{"formula": "SiO2", "sg": "Cc", "case": "(010) surface, 4.4 Å film", "xc": "DFT-r2SCAN", "ionization energy [eV]": 8.71, "experiment": "SiO2 (amorphous): ionisation energy = 9.4 eV"}
{"formula": "GeBi2Te4", "sg": "#166", "case": "ultrathin sheet, 2 ML", "xc": "vdW-DF-cx", "ionization energy [eV]": 4.93}
{"formula": "SnCSi6(11-20) surface", "sg": "#160", "case": "slab thickness = 3.8 Å", "xc": "DFT-PBEsol", "ionization energy [eV]": 4.71}
{"formula": "beta-GaSe", "sg": "P63/mmc", "case": "sheet, 1 layer", "xc": "DFT (LDA)", "ionization energy [eV]": 6.08, "experiment": "GaSe (P-6m2): ionisation energy = 5.4 eV (ultraviolet photoemission in ultrahigh vacuum)"}
{"formula": "BiSbS3", "sg": "Cm", "case": "sheet, 2 layers", "xc": "DFT (LDA)", "ionization energy [eV]": 5.86}
{"formula": "NaAlSi(100) surface", "sg": "#129", "case": "slab thickness = 8.1 Å", "xc": "DFT (LDA)", "ionization energy [eV]": 3.50}
{"formula": "GeSnSTe(11-20) surface", "sg": "#160", "case": "slab thickness = 6.3 Å", "xc": "DFT (LDA)", "ionization energy [eV]": 5.03}
{"formula": "Hg5S3Te2(11-20) surface", "sg": "#160", "case": "slab thickness = 4.4 Å", "xc": "DFT-r2SCAN", "ionization energy [eV]": 5.45}
{"formula": "CdCl2", "case": "ultrathin sheet", "xc": "HSEsol", "ionization energy [eV]": 8.94}
{"formula": "beta-Y2Si2O7(110) surface", "case": "slab thickness = 10.8 Å", "xc": "HSE06@PBE", "ionization energy [eV]": 7.64}
{"formula": "Bi2Te2Se", "sg": "#160", "case": "ultrathin sheet, 2 ML", "xc": "DFT (LDA)", "remark": "doubtful", "ionization energy [eV]": 5.76}
{"formula": "CaH4CdO4", "case": "neutral H vacancy (site 1 of 2) in a sheet, 20-atom cell", "xc": "RPBE", "remark": "doubtful", "ionization energy [eV]": 4.95}
{"formula": "HfZrO4", "sg": "Pc", "case": "(010) surface, 15.1 Å film", "xc": "DFT-PBEsol", "ionization energy [eV]": 7.10}
{"formula": "Li2MgPb", "sg": "P63/mmc", "case": "(0001) surface, 4.3 Å film", "xc": "RPBE", "ionization energy [eV]": 2.76}
{"formula": "wurtzite GaP", "sg": "P63mc", "case": "(11-20) surface, 5.7 Å film", "xc": "DFT-PBEsol", "ionization energy [eV]": 5.69, "experiment": "GaP (F-43m): ionisation energy = 6 eV (approximate)"}
{"formula": "Sb4Se3Te3", "sg": "Pm", "case": "sheet, 2 layers", "xc": "r2SCAN+D4", "remark": "doubtful", "ionization energy [eV]": 5.31}